Measurements on ZnS (P63mc) find a band gap of 3.91 eV (2H, 2 K, gap at Gamma). Calculations on wurtzite ZnS with HSE06 hybrid DFT yield a calculated smallest direct gap of 3.540 eV. Calculations on VTi2ZrSi4 (Pmmm) with r2SCAN meta-GGA yield a volume of 14.9 Å³ per atom. As measured, NiO (Fm-3m) has a volume of 9.11 Å³/atom (diffraction). Calculations on NiO (P42/mmc) with PET-OMat-S (machine-learned potential) yield a volume of 10.5 Å³ per atom. Calculations on AlMnLa2O6 (P4/mmm) (at a pressure of 4 GPa) with SevenNet-0 (machine-learned potential) yield a volume of 11.5 Å³ per atom. With DFT (PBEsol), we obtain for Ga4AlAs5 (Imm2) (-0.75% uniaxial strain along [100]) a longest distance from Ga to its first shell of neighbours of 2.467 Å and a mean transverse strain of 0.184 %. With DFT (PBE), we obtain for ordered In0.5Ga0.5N (P3m1) (+3% uniaxial deformation along [11-20]) a lattice constant a of 3.398 Å, a lattice constant c of 16.59 Å, a density of 6.260 g/cm³, a mean distance to the nearest neighbour of 2.031 Å, a shortest distance from Ga to its first shell of neighbours of 1.950 Å and a longest distance from Ga to its first shell of neighbours of 2.079 Å. With PET-OMAD-S (machine-learned potential), we obtain for AlB2N3 (Cm) (+1% uniaxial deformation along [001]) a volume of 8.7 Å³ per atom. Calculations on CoFe7 (Pmmm) with vdW-DF-C09 (remark: doubtful: it includes the strain energy of another functional's geometry) yield a formation energy of 0.05 eV per atom. With PET-OMat-S (machine-learned potential), we obtain for L12 AgAu3 (Pm-3m) a lowest optical phonon at the zone centre (negative if imaginary) of 77.88 cm⁻¹. Calculations on Al6PAs3Sb2 (P3m1) (at a pressure of 2 GPa) with DFT (PBE) yield an electron effective mass of 0.15 electron masses. With r2SCAN meta-GGA, we obtain for Al8YCa (Cmmm) a density of states within about 0.2 eV of the Fermi level of 0.531 states/eV per atom. Calculations on NiRu5Ge3Si3 (Imm2) (+0.8% uniaxial deformation along [010]) with DFT (PBEsol) yield a volume of 12.8 Å³ per atom. Calculations on an isolated sheet of SnSSe (+0.75% in-plane uniaxial strain perpendicular to the shortest lattice vector) with HSE06@PBE yield a calculated band gap of 1.61 eV. Calculations on Zn2SeTe (P3m1) (+1% uniaxial strain along [0001]) with SevenNet-l3i5 (machine-learned potential) yield a volume of 26.8 Å³ per atom. Calculations on GaInCu2O4 (P2/m) with MACE-MPA-0+D3(BJ) (machine-learned potential) yield a bulk modulus of 135 GPa. With DFT-LDA, we obtain for NiCoSi2 (Pmn21) (remark: doubtful: it includes the strain energy of another functional's geometry) a formation energy of -0.64 eV per atom.